DFT results

## Ag2Mg2Fe(PO4)3 in C2/c, temperature: 300
r²SCAN+U results
relative weight of four-phonon processes in the scattering of heat-conducting phonons at 300 K (r2SCAN+U Boltzmann transport): 12.6 %
MFP above which phonons contribute half of κL at 300 K from the Boltzmann transport equation with r²SCAN+U: 3.6 nm

## CuAg2Ge2Si3P6(112) surface in I-42m
r2SCAN meta-GGA results
remark: may be polar
E_surf: 0.98 J/m^2

## ordered Sn0.5Ge0.125Si0.375 in P-43m, temperature: 300
HSE06 hybrid DFT results
κL along the highest-κL direction (BTE, HSE06, 300 K): 69.32 W/(m·K)
mean phonon thermal conductivity κph at 300 K for isotopically pure material (Boltzmann transport, HSE06): 81.53 W/(m·K)
4-phonon to total scattering rate ratio τ_4ph⁻¹/τ_tot⁻¹ for heat-carrying modes at 300 K (HSE06): 18 %
phonon mean free path at which the normalized cumulative κL reaches 0.5 (BTE with HSE06, T = 300 K): 1654.6 nm
lattice thermal conductivity κa at 300 K (Boltzmann transport, HSE06 hybrid functional): 69.32 W/(m·K)
lattice thermal conductivity along the b axis at 300 K from the Boltzmann transport equation with HSE06: 69.32 W/(m·K)

## HfV2O7 in R-3
r²SCAN+U+rVV10 results
static εr: 14.3

## Li5AgTa2Te8 in I-4m2
r2SCAN meta-GGA results
formation enthalpy: -0.71 eV atom⁻¹

## Mo2OsAl4B2 in Cmmm, spin-orbit: if heavy
the Boltzmann equation for a metal (r²SCAN, scaled by Ziman's formula, with PBEsol's spin-orbit correction) results
phonon contribution to the resistivity at 77 K from Ziman's formula with the r2SCAN functional and any spin-orbit coupling (SOC) correction: 3.41 μΩ cm

## CuOsF6 in P-1
r²SCAN+U results
calculated density: 6.06 g/cm3
E_hull (compound itself excluded from the hull): 24 meV per atom

## Cd2OSe in I-42d
r2SCAN meta-GGA results
formation enthalpy: -0.93 eV atom⁻¹

## bismuth orthoborate in Cc
HSE06 hybrid DFT results
volume per atom: 13.0 Å3/atom
experiment: BiBO3 (P21/c): volume = 13.07 Å³/atom (diffraction)

## SrPdO3 in Pnma
r²SCAN+rVV10 results
effective electron mass mn* in the direction of lowest mass: 1.82 m₀
largest principal value of the conduction-band effective mass tensor: 2.07 m₀
energy separation to the next conduction band at the CBM: 0.30 eV
minimum CB to CB+1 separation ΔE_min around the CBM: 0.00 eV
magnitude of the exchange splitting of the conduction band edge: 0.00 eV
hole effective mass in the lightest direction: 1.83 m₀

## NaLuMg2Cd4Te8 in P-3m1
r²SCAN+rVV10 results
theoretical Eg: 1.67 eV

## Sr3LaO4 in I4/mmm
r2SCAN meta-GGA results
B0: 103 GPa

## w-aluminum nitride, temperature: 500
HSE06 hybrid DFT results
κL along the highest-κL direction (BTE, HSE06, 500 K): 163.31 W/(m·K)
mean phonon thermal conductivity κph at 500 K for isotopically pure material (Boltzmann transport, HSE06): 158.95 W/(m·K)
relative contribution of four-phonon processes to the scattering of heat-carrying modes at 500 K, from the Boltzmann transport equation with HSE06: 4.3 %
phonon mean free path at which the normalized cumulative κL reaches 0.5 (BTE with HSE06, T = 500 K): 93.8 nm
lattice thermal conductivity κa at 500 K (Boltzmann transport, HSE06 hybrid functional): 163.31 W/(m·K)
lattice thermal conductivity along the b axis at 500 K from the Boltzmann transport equation with HSE06: 163.31 W/(m·K)

## GdCo2 in Fd-3m, (100) surface
r2SCAN meta-GGA results
work function: 3.04 eV

## copper metavanadate in P-1
r²SCANh results
theoretical Eg^dir: 3.08 eV
calculated density: 3.93 g/cm3
E_hull (compound itself excluded from the hull): -4 meV per atom

## Mg2Hf6CN7 in Fm-3m
r2SCAN meta-GGA results
minimum plasma energy over polarizations: 5.76 eV
second-highest principal plasma energy divided by the highest: 1
flat-surface solar absorptance: 42 %
visible light transmittance of a film 200 nm thick: 1 %
−ε′/ε″ (555 nm): 0.39
R at 555 nm: 33 %

## SrLaFe9Pt3InSb36 in P3
r2SCAN meta-GGA results
shear modulus G: 66 GPa
Young modulus: 160 GPa

## MgIr2S4 in Fd-3m, temperature: 300
Boltzmann equation in PET-MAD, on a structure that the potential relaxed and DFT didn't results
mean lattice thermal conductivity κL at 300 K (BTE, machine learning potential): 20.77 W/(m·K)
largest principal value of the lattice thermal conductivity tensor at 300 K (machine learning interatomic potential, phonon BTE): 20.77 W/(m·K)
Boltzmann-transport lattice thermal conductivity κl along the poorest-conducting direction at 300 K from a machine-learned force field: 20.77 W/(m·K)
lattice thermal conductivity anisotropy ratio κ_max/κ_min at 300 K (BTE, machine-learned potential): 1.00
directionally averaged lattice thermal conductivity κL of the isotopically pure crystal at 300 K from the phonon BTE with an ML potential: 20.91 W/(m·K)
average fractional linewidth Γ/ω at T = 300 K from the phonon BTE with an ML potential: 0.55 %

## Ga5As5H5I2BrCl2 in P3m1
an independent-particle absorption spectrum (r²SCAN, shifted to HSE06's gap) results
theoretical offset of the absorption edge above Eg: 0.37 eV
589 nm birefringence: 0.457
n(589 nm): 2.63

## Ba4SrTiNb2O12 in R-3m
Meep, on r²SCAN with the gap of HSE06 results
WGP extinction ratio at 193 nm: 45.5 dB
TM transmittance of the wire-grid polarizer at 193 nm: 28 %

## OsIr3Al4 in Im-3m, (110) surface
r2SCAN meta-GGA results
E_surf: 2.52 J/m^2

## molybdenum tetrasulfide in P2/m
TASK results
excess of the minimum direct energy gap over Eg (DFT, TASK functional): 0.24 eV

## zinc-blende ZnSe in F-43m
HSE06 hybrid DFT results
theoretical Eg^dir: 2.48 eV
theoretical band-gap energy (incl. SOC): 2.34 eV
experiment: band gap = 2.67 eV (cubic, 300 K), band gap = 2.8 eV (cubic)

## Nb12GaGe3 in Fm-3, (211) surface
r2SCAN meta-GGA results
work function: 3.83 eV